Calculated properties

CdTe (#136)
functional: Stillinger-Weber (force field)
average volume per atom: 36.8 Å^3/atom
experiment: CdTe (F-43m): volume = 34.01 Å³/atom (diffraction)

WAu5 (#65)
functional: OFR2
average volume per atom: 16.9 Å^3/atom

Tl2TaSI5 (#107)
functional: MACE-MPA-0 (machine-learned potential)
remark: doubtful: it relaxed to a cell whose proportions differ from the given one's by over 8%
average volume per atom: 47.2 Å^3/atom

GdKO2 (R-3m)
functional: PBEsol
average volume per atom: 19.2 Å^3/atom

SnO (#198)
functional: rMS-RPBEl
average volume per atom: 18.7 Å^3/atom
experiment: SnO (P4/nmm): volume = 17.48 Å³/atom (diffraction)

CN6O (#62), 4 GPa
functional: rVV10
average volume per atom: 11.0 Å^3/atom
experiment: CN6O (Pnma) at ambient pressure: volume = 13.58 Å³/atom (150 K, diffraction)

BaCO3 (R3m), -0.5% biaxial strain in the (0001) plane
functional: rev-vdW-DF2
average volume per atom: 14.6 Å^3/atom
experiment: unstrained BaCO3 (Pnma): volume = 15.19 Å³/atom (diffraction)

Pt2CuAl4 (#123)
functional: PET-MAD-S 1.6 (machine-learned potential)
average volume per atom: 15.2 Å^3/atom

BaSm2O3 (#164)
functional: r2SCAN-L
average volume per atom: 17.3 Å^3/atom

Cr7Ge (#200), +1% (001) biaxial strain
functional: optB86b-vdW
average volume per atom: 11.8 Å^3/atom

VS2 (R-3m)
functional: optB86b-vdW
average volume per atom: 17.1 Å^3/atom

SrRuSn3 (#107)
functional: LAK
average volume per atom: 27.1 Å^3/atom

GeTe (#194)
functional: PET-MAD-S 1.6 (machine-learned potential)
average volume per atom: 27.0 Å^3/atom
experiment: GeTe (Fm-3m): volume = 27.27 Å³/atom (diffraction)

ScZnGaIn (#47)
functional: MACE-MPA-0 (machine-learned potential)
average volume per atom: 18.9 Å^3/atom

MgBe2As2 (P-3m1)
functional: r²SCAN
average volume per atom: 15.9 Å^3/atom

NiAgIn (Imma)
functional: r²SCAN
average volume per atom: 18.4 Å^3/atom

Cu4As (#87), +2.4% uniaxial strain parallel to [110]
functional: PBEsol
average volume per atom: 12.4 Å^3/atom

NbCu2 (#139)
functional: r²SCAN
average volume per atom: 13.7 Å^3/atom

Co4N (#221), +1.5% (111) biaxial strain
functional: PBEsol
average volume per atom: 10.0 Å^3/atom

TiMnRhGe (#216), +1.6% (001) biaxial strain
functional: LAK
average volume per atom: 13.9 Å^3/atom

La4SnSe3 (#139), -0.8% uniaxial strain parallel to [100]
functional: HSE06
average volume per atom: 29.9 Å^3/atom

NaAgLiSb (#186), -1% (0001) biaxial strain
functional: r²SCAN
average volume per atom: 21.6 Å^3/atom

MgAlIn2 (#119)
functional: TM
average volume per atom: 21.3 Å^3/atom

KAuS (#63)
functional: PBEsol+D3(BJ)
average volume per atom: 24.3 Å^3/atom
experiment: volume = 26.89 Å³/atom (diffraction)